DFT results

chalcopyrite CdSnP2 (I-42d) by HSE06 → ε(0) 12; vs experiment: static permittivity 11.8 (chalcopyrite)
Fe3Si (Fm-3m) by vdW-DF-cx → bulk modulus B 233 GPa
Ga3 Ge2 O10 Pr3 S3 (P-62c) by rev-vdW-DF2 → cell volume per atom 16 Å^3/atom
Ti5Si3 (P63/mcm) by r²SCAN → bulk modulus B 147 GPa; vs experiment: bulk modulus 140 GPa (single crystal, Hill average of elastic constants measured by resonance)